DFT results

## Mg9Be (space group Pnma)
a learned potential, on a structure that the potential relaxed and DFT didn't results
volume by a learned potential, on a structure that it relaxed and DFT didn't: 21.52 Å³ per atom
formation energy by a learned potential, on a structure that it relaxed and DFT didn't: 0.105 eV per atom
energy above rivals by a learned potential, on a structure that it relaxed and DFT didn't: 105 meV per atom

## TaVC2 (space group I41/amd), (001) surface
r2SCAN meta-GGA results
work function: 3.87 eV

## magnesium cadmium telluride (MgCdTe2) (space group Cmmm), neutral missing Cd atom (v_{Cd}), Cd-rich limit
r2SCAN meta-GGA results
formation energy: 3.25 eV

## barium ruthenium oxide (BaRuO3) (space group Pn-3)
r2SCAN meta-GGA results
volume: 14.0 Å³/atom
lab value: BaRuO3 (R-3m): volume 13.78 Å³/atom (diffraction)

## GdAl23TiGe5O48 (space group P1)
r2SCAN meta-GGA results
remark: the magnetic order is undecided
magnetic moment: 0.09 μB/atom

## gallium selenide (GaSe) (space group C2/m)
r2SCAN+rVV10 results
shear modulus: 17 GPa
Young's modulus: 43 GPa

## Pd3AsS5 (space group P21/c), (001) surface
r2SCAN meta-GGA results
adsorption energy of whole H2S in r2SCAN: -0.17 eV

## Mo-Re-Ir compound Mo2ReIr (space group P2_1/m), non-spin-polarized
r2SCAN meta-GGA results
volume: 15.1 Å³/atom

## Fe-Cu-Al compound FeCu2Al7 (space group P4/mnc), (113)-oriented surface, non-spin-polarized
r2SCAN meta-GGA results
surface energy: 1.51 J/m2

## barium copper scandium sulfide (BaCuScS3) (space group Cmcm)
r2SCAN meta-GGA results
volume: 21.4 Å³/atom

## potassium lutetium oxide (KLuO2) (space group R-3m)
r2SCAN meta-GGA results
mean surface energy of the equilibrium shape: 0.72 J/m²
share of the equilibrium shape on its main form of face: 85 %
flatness of the equilibrium shape: 1.05
elongation of the equilibrium shape: 1
sphericity of the equilibrium shape: 0.84
formation energy of a 5 nm particle: -2.918 eV per atom

## samarium cobalt ruthenium boride (SmCo2RuB2) (space group Cmmm)
r2SCAN meta-GGA results
remark: 4f moments left out
lead of parallel spins over the best other order: -24 meV per magnetic atom